DFT results

As measured, CdSe (F-43m) has an electron mass of 0.119 m_e (film, doped, 10.5 nm, 4.2 K, cyclotron resonance). Calculations on cubic CdSe (F-43m) (-1.6% uniaxial strain parallel to [001]) with PW91 yield a me* of 0.05 mₑ. Calculations on B4PN3 (P-43m) with GFN1-xTB (tight binding) (remark: doubtful) yield a me* of 0.52 mₑ. Calculations on MgZnSe2 (R-3m) with GLLB-SC yield a me* of 0.25 mₑ. With PBE+D3, we obtain for GaAlN2 (P3m1) (+1% biaxial strain parallel to (11-20)) a me* of 0.23 mₑ. With PBE, we obtain for B1 CaS a me* of 0.41 mₑ. Calculations on GeSiC2 (P-6m2) (-3% uniaxial strain parallel to [1-100]) with PBE+D3 (remark: doubtful) yield a me* of 0.50 mₑ. Calculations on SnSiO4 (I4_1md) with PBEsol yield a me* of 0.28 mₑ. Calculations on ZnSiN2 (R-3m) (+1.6% equibiaxial strain in (0001), other strain components zero) with PBE yield a me* of 0.43 mₑ. Calculations on Ga2BP3 (P3m1) with r²SCAN (remark: doubtful) yield a me* of 0.25 mₑ. Calculations on BeCdZnTe3 (P3m1) with LDA yield a me* of 0.11 mₑ. In the lab, unstrained Bi2O2Se (I4/mmm) shows an electron mass of 0.13 m_e (in the basal plane, Shubnikov-de Haas oscillations). Calculations on Bi2O2Se (I4/mmm) (+2.25% biaxial strain in the (001) plane, other dimensions held) with PBE+D4 (remark: doubtful: the gap is so narrow that the bands may be inverted) yield a me* of 0.14 mₑ. Calculations on cubic SrF2 (Fm-3m) (+1.5% equibiaxial strain in (110), other strain components zero) with r²SCAN yield a me* of 0.52 mₑ. In experiments on unstrained CdTe (F-43m), the electron mass is 0.1 m_e (298 K). With r2SCAN+D4, we obtain for CdTe (-1% biaxial strain parallel to (110)) a me* of 0.09 mₑ. With rev-vdW-DF2, we obtain for BInN2 (I-42d) a me* of 0.31 mₑ. Calculations on MgGeO2 (R-3m) with PBEsol yield a me* of 0.51 mₑ. Calculations on SrMg2Sb2 (P-3m1) (in the CaMg2Sb2 lattice) with rev-vdW-DF2 yield a me* of 0.25 mₑ.